{"formula": "orthorhombic Mn2PdNi5", "sg": "Pmmm, orthorhombic", "xc": "PET-OMat-S (machine-learned potential)", "lowest ω_opt(Γ) (< 0 if imaginary) [cm⁻¹]": 130.5}
{"formula": "ZrMoN2", "sg": "P4/mmm", "xc": "PET-OMAD-S (machine-learned potential)", "E_form [eV per atom]": -1.10}
{"formula": "trigonal YScInN3", "sg": "P3m1, trigonal", "xc": "r2SCAN", "calculated lowest direct band-gap energy E_dir [eV]": 1.766}
{"formula": "Cu2ZnSiS4", "sg": "Pmn21", "case": "-1.2% biaxial strain in the (001) plane", "experiment": "unstrained Cu2ZnSiS4 (Pmn21): volume 18.26 Å³/atom (296 K, diffraction)", "xc": "PET-OMat-S (machine-learned potential)", "volume [Å³/atom]": 18.0}
{"formula": "monoclinic Ru2Co2CuAl3", "sg": "P2/m, monoclinic", "xc": "r2SCAN", "remark": "doubtful: it includes the strain energy of another functional's geometry", "E_form [eV per atom]": -0.32}
{"formula": "cubic Ca3AsF3", "sg": "Pm-3m, cubic", "xc": "PBE0@PBE", "calculated energy gap [eV]": 3.98}
{"formula": "orthorhombic ordered Cd0.5Zn0.5Se0.5S0.5", "sg": "Pmm2, orthorhombic", "case": "-3% biaxial strain parallel to (001)", "xc": "LDA+U", "volume [Å³/atom]": 22.2}
{"formula": "tetragonal EuFe4Al8", "sg": "I4/mmm, tetragonal", "xc": "PBE+U", "volume [Å³/atom]": 15.0}
{"formula": "BiVO3", "sg": "P4mm", "xc": "PBE", "E_form [eV per atom]": -1.65}
{"formula": "GeSnBr2I2", "sg": "R3m", "xc": "LDA", "electron effective mass [m_0]": 0.33}
{"formula": "hexagonal TaNb5C6", "sg": "P-6, hexagonal", "case": "-1% biaxial strain parallel to (0001)", "xc": "PBE", "density of states within about 0.4 eV of the Fermi energy [states/eV per atom]": 0.527}
{"formula": "Ga6Se5S", "case": "2D form", "xc": "SCAN", "electron effective mass [m_0]": 0.19}
{"formula": "rhombohedral NaMoSO", "sg": "R3m, rhombohedral", "case": "+1% biaxial strain parallel to (0001)", "xc": "PET-OMAD-S (machine-learned potential)", "volume [Å³/atom]": 13.5}
{"formula": "orthorhombic Ca2GeO4", "sg": "Pbam, orthorhombic", "xc": "r2SCAN", "calculated lowest direct band-gap energy E_dir [eV]": 3.535}
{"formula": "tetragonal Au2ZnHfS4", "sg": "I-42m, tetragonal", "xc": "r2SCAN", "volume [Å³/atom]": 22.3}
{"formula": "tetragonal Ca3LaGe8", "sg": "P-4m2, tetragonal", "xc": "PBE+D3", "density of states within about 0.4 eV of the Fermi energy [states/eV per atom]": 0.323}
{"formula": "tetragonal Pd3Bi2AlCl2", "sg": "I-4m2, tetragonal", "case": "pressurized to 2 GPa", "xc": "PBE+D3(BJ)", "density of states within about 0.2 eV of the Fermi energy [states/eV per atom]": 0.310}
{"formula": "monoclinic ordered Sn0.5Ge0.5S2", "sg": "P2/m, monoclinic", "xc": "PET-OMAD-S+D3(BJ) (machine-learned potential)", "E_form [eV per atom]": -0.50}
{"formula": "rock-salt AgCl", "experiment": "highest zone-centre phonon 119 cm⁻¹ (25 K, far-infrared reflection)", "xc": "PBEsol", "remark": "without LO-TO splitting", "highest Γ-point phonon frequency [cm⁻¹]": 117}
{"formula": "PbFCl-type SrFI", "xc": "PBEsol", "volume [Å³/atom]": 26.1}
{"formula": "TlGaSSe", "sg": "P3m1", "case": "+2.25% biaxial strain in the (0001) plane", "xc": "r2SCAN+rVV10", "calculated energy gap [eV]": 0.19}
{"formula": "monoclinic IrPdNi2Si2Ge2", "sg": "Pm, monoclinic", "xc": "PET-OMat-S (machine-learned potential)", "lowest ω_opt(Γ) (< 0 if imaginary) [cm⁻¹]": 90.65}
{"formula": "spinel Ge3N4", "experiment": "Ge3N4 (phase not stated): formation enthalpy -15.7 kcal/mol (298 K)", "xc": "TPSS", "remark": "doubtful: it includes the strain energy of another functional's geometry", "E_form [eV per atom]": 0.03}
{"formula": "cubic Sn2FeTaO6", "sg": "Fm-3m, cubic", "xc": "SevenNet-l3i5 (machine-learned potential)", "remark": "not the ground state", "volume [Å³/atom]": 12.9}
{"formula": "trigonal TaReS2Se2", "sg": "P3m1, trigonal", "xc": "PBEsol", "remark": "doubtful: it includes the strain energy of another functional's geometry", "E_form [eV per atom]": -0.63}
{"formula": "monoclinic ordered Sn0.5Si0.5O2", "sg": "P21, monoclinic", "xc": "SevenNet-0 (machine-learned potential)", "remark": "without LO-TO splitting", "highest Γ-point phonon frequency [cm⁻¹]": 1073}
{"formula": "trigonal LiHgFeF6", "sg": "P-31c, trigonal", "xc": "PBE+U", "calculated gap between occupied and unoccupied bands at the sampled k-points (may overestimate the band gap, reported as 0 below 0.1 eV) [eV]": 2.90}
{"formula": "SrSe2", "sg": "I4/mmm", "case": "on the lattice of CaSe2", "xc": "LDA", "lowest ω_opt(Γ) (< 0 if imaginary) [cm⁻¹]": 87.03}
{"formula": "trigonal ordered In0.5Ga0.25Al0.25Sb", "sg": "P3m1, trigonal", "xc": "r2SCAN", "lowest ω_opt(Γ) (< 0 if imaginary) [cm⁻¹]": 27.66}
{"formula": "tetragonal HgBa2Ca2Cu3O8", "sg": "P4/mmm, tetragonal", "case": "+1% biaxial strain parallel to (001)", "xc": "PBE", "strain perpendicular to the (001) plane [%]": -0.468}
{"formula": "ordered SnS1.5Se0.5", "case": "2D form", "xc": "HSE06", "remark": "doubtful: the cells may differ in a second way, such as a distortion that only some of them made, so their differences needn't come from the stated change", "electron affinity χ [eV]": 5.20}
{"formula": "orthorhombic Ag2CuSn", "sg": "Pmm2, orthorhombic", "case": "+2% biaxial (001) strain at constant perpendicular cell length", "xc": "PBE", "energy relative to the unstrained structure [meV per atom]": 7.401, "mean in-plane stress (negative in compression) [GPa]": 3.281}